| Compound | Symmetry | System | measured | Theory | Remark | Electron work function [eV] |
|---|---|---|---|---|---|---|
| (11-20)-oriented CoCu surface | P-6m2, No. 187 | 5.0 Å thick layer | - | vdW-DF-cx | - | 4.33 |
| (110)-oriented MnFeNi2 surface | Pmmm, No. 47 | 4.2 Å thick layer | - | optB88-vdW | - | 4.39 |
| CoNi3Si4 | - | (100) surface slab, about 8 Å thick, orientation given in the ordered crystal's axes, with tin in place of the outermost silicon | - | RPBE | - | 4.27 |
| (001)-oriented Li2Pt3B surface | P4332, No. 212 | 8.4 Å thick layer | - | BLYP | - | 3.97 |
| TaWS4 | Pm, No. 6 | 2D form, number of layers: 2 | - | rev-vdW-DF2 | - | 6.08 |
| (11-20)-oriented MnFe3 surface | P-6m2, No. 187 | 4.9 Å thick layer | - | GGA-PBEsol | doubtful | 4.59 |
| vanadium(II) fluoride (VF2) | P42/mnm, No. 136 | (001) face, 4.9 Å thick layer | - | GGA-PBE | - | 2.74 |
| PdZnAl | - | (110) film, about 8 Å thick, with Ga for the outermost Zn | - | optB86b-vdW | - | 4.59 |
| (110)-oriented WMoGe2Si2 surface | P4mm, No. 99 | 9.3 Å thick layer | - | GGA-PBEsol | - | 4.27 |
| EuFe2As2 | I4/mmm | (101) surface, 3.7 Å film | - | GGA-PBEsol | - | 4.50 |
| (110)-oriented AgCoAl surface | I4mm, No. 107 | 6.1 Å thick layer | - | GGA-PBEsol | - | 4.70 |
| (110)-oriented TlBi surface | F-43m, No. 216 | 19.4 Å thick layer | - | r²SCAN | - | 4.30 |
| Ti3Cr3S | Cm | (010) surface, 7.6 Å film | - | LDA | doubtful | 3.52 |
| delafossite CuInO2 | R-3m | (10-10) surface, 3.9 Å film | - | PBE+D3(BJ) | - | 5.27 |
| (001)-oriented Au3Cd2 surface | C2/m, No. 12 | 14.2 Å thick layer | - | PBE+D3 | - | 4.35 |
| (110)-oriented NbCoPb surface | F-43m, No. 216 | 8.5 Å thick layer | - | GGA-PBE | - | 3.94 |
| FePd | P-6m2 | (11-20) surface, 8.2 Å film | - | GGA-PBE | - | 4.42 |
| (10-10)-oriented 2H-LiNbS2 surface | - | 8.7 Å thick layer | - | GGA-PBEsol | - | 4.44 |
| (0001)-oriented Nb3Te4 surface | P63/m, No. 176 | 3.6 Å thick layer | - | GGA-PBE | - | 4.32 |
| (001)-oriented pyrite-type palladium diselenide surface | - | 9.4 Å thick layer | PdSe2 (puckered pentagonal layered, Pbca): work function 4.88 eV (film, 20 layers, Kelvin probe force microscopy) | GGA-PBE | - | 4.85 |
| NaGa4 | - | (100) film, about 8 Å thick, with In for the outermost Ga | - | r²SCAN | - | 3.90 |
| (110)-oriented AlCu surface | P4/mmm, No. 123 | 11.8 Å thick layer | - | GGA-PBEsol | - | 4.56 |
| (001)-oriented ordered Al0.5Ga0.5P surface | Pmmn, No. 59 | 7.2 Å thick layer | - | GGA-PBEsol | - | 5.14 |
| Ga4TeSeS2 | - | neutral Ga antisite on the Te site in a sheet, 32-site supercell | - | r²SCAN | doubtful | 5.31 |
| titanium monoselenide (TiSe) | Pnma, No. 62 | (010) face, 5.1 Å thick layer | - | GGA-PBEsol | - | 3.96 |
| zirconium nitride (ZrN) | P63/mmc, No. 194 | (10-10) face, 8.2 Å thick layer | ZrN (Fm-3m): work function 3.9 eV | r²SCAN | - | 3.96 |
| (11-20)-oriented AgAl surface | P-6m2, No. 187 | 7.4 Å thick layer | - | GGA-PBE | - | 4.18 |
| (001)-oriented Ni3Al4 surface | C2/m, No. 12 | 9.1 Å thick layer | - | GGA-PBEsol | - | 4.51 |
| (001)-oriented rocksalt yttrium bismuthide surface | - | 15.8 Å thick layer | - | RPBE | - | 3.84 |
| TaNbC2 | P4/mmm | (110) surface, 8.9 Å film | - | GGA-PBEsol | - | 3.66 |
| (110)-oriented ZrPtGe surface | F-43m, No. 216 | 6.5 Å thick layer | - | HSE | - | 4.02 |
| yuanjiangite (AuSn) | - | (11-20) face, 4.3 Å thick layer | - | GGA-PBE | - | 4.06 |